DFT results

Within r²SCAN+rVV10, Mo₃N₆Sc₂Zn in No. 156 (wavelength: 633, thickness: 10) is found to have a minimum plasma energy over polarizations of 2.67 eV, an ωp,mid/ωp,max (principal values) of 0.90, a reflectance at 633 nm of 34 %, a plasmonic quality factor −ε1/ε2 at 633 nm of 0.00, a L* value of 66 and an a* of 0.00.

O₂S₂Sc₃ in No. 166 was studied in r²SCAN, where its mass density equals 3.69 g/cm3, its signed distance to the hull of all other phases (positive above) equals 32 meV/atom, its cohesion energy equals 6.33 eV per atom and its density of states at the Fermi level equals 0.42 per eV per atom.

Ge₃Te₅ in No. 166 was studied in r²SCAN+rVV10, where its net spin moment equals 0.00 μ_B/atom.

Within r²SCAN, BaLa₂Mn₃Sn₃ in No. 129 is found to have a mass density of 6.17 g/cm3, a signed distance to the hull of all other phases (positive above) of 35 meV/atom, a cohesion energy of 3.82 eV per atom and a density of states at the Fermi level of 0.21 per eV per atom.

LuAu3In2 in P-3m1 was studied in r²SCAN, for the best-conducting or the mean polarisation, where its lowest plasmon resonance energy (max-conductivity or avg. polarization) equals 11.92 eV.

copper diphosphide in No. 14 (temperature: 300) was studied in HSE06, where its lattice thermal conductivity along the c axis at 300 K (BTE, HSE06) equals 3.79 W/m·K. In experiments on CuP2 (P21/c), the thermal conductivity is 4.66 W/(m K) (single crystal, in the basal plane, 300 K, less the electrons' part, steady-state comparative method).

CsSrSbO3 in P3 (temperature: 300) was studied in Boltzmann equation in PET-MAD, on a structure that the potential relaxed and DFT didn't, where its average κL at 300 K (MLIP, BTE) equals 1.39 W/m·K, its κph at 300 K along the most thermally conductive direction, from the BTE using a machine learning potential (MLP) equals 1.74 W/m·K, its κL along the lowest-κ direction at 300 K (MLIP, BTE) equals 0.68 W/m·K, its κL,max/κL,min at 300 K (MLIP, BTE) equals 2.56, its MLIP-BTE average κ_lat at 300 K with no isotope scattering equals 1.39 W/m·K and its average phonon broadening relative to mode frequency at 300 K from the BTE with a machine-learning force field equals 3.88 %.

ordered CsSn₀.₅Si₀.₅Te₂ in No. 14 (temperature: 300) was studied in Boltzmann equation in r²SCAN+rVV10, where its direction-averaged lattice contribution to the thermal conductivity at 300 K from Boltzmann transport theory at the r2SCAN level equals 0.22 W/m·K, its κ_lat along the lowest-conductivity axis (T = 300 K, BTE, r²SCAN) equals 0.21 W/m·K, its κph anisotropy ratio (max/min, 300 K, r2SCAN-BTE) equals 1.08, its mean fractional phonon linewidth ⟨Γ/ω⟩ at T = 300 K from vdW-corrected r²SCAN equals 4.8 % and its coherence fraction κC/(κP + κC) at 300 K in vdW-corrected r2SCAN equals 48 %.

Within r²SCAN, F₂Ge₂O₃ in No. 15 is found to have a static dielectric constant used in the polaron calculation of 13.1.

Within Boltzmann equation in r²SCAN, Al₃LiP₂S₂ in No. 115 (temperature: 300) is found to have a directionally averaged lattice contribution to the thermal conductivity at 300 K (DFT, r2SCAN) of 40.1 W/m·K, a κ_lat along the lowest-conductivity axis (T = 300 K, BTE, r²SCAN) of 16.82 W/m·K, a κph anisotropy ratio (max/min, 300 K, r2SCAN-BTE) of 3.08, a r2SCAN BTE mode-averaged phonon linewidth normalized by frequency at 300 K of 0.56 % and an off-diagonal share of the lattice thermal conductivity at 300 K from r2SCAN Boltzmann transport of 0.28 %.

Within r²SCAN, O₆Sn₃Zn in No. 206 is found to have a volume per atom of 13.1 A^3/atom.

Within HSE06, MgO₆PtTe in No. 163 is found to have a calculated Eg^dir of 4.18 eV, a mass density of 7.23 g/cm3 and a signed distance to the hull of all other phases (positive above) of -21 meV/atom.

Within rev-vdW-DF2, β-arsenic telluride is found to have a calculated energy band gap of 0.10 eV. Experiment gives As2Te3 (C2/m) a band gap of 1.0 eV (298 K).

ordered In₀.₂₅Ga₀.₇₅N in No. 36 was studied in r²SCAN, where its formation energy per atom equals -0.46 eV per atom.

Within r²SCAN, BeCr₃N in No. 63 is found to have a mass density of 5.83 g/cm3, a signed distance to the hull of all other phases (positive above) of 292 meV/atom, a cohesion energy of 4.04 eV per atom and a density of states at the Fermi level of 0.48 per eV per atom.

Within r²SCAN, BiSn4PTe4 in C2/m is found to have a mass density of 6.64 g/cm3, a cohesion energy of 2.95 eV per atom and a density of states at the Fermi level of 0.012 per eV per atom.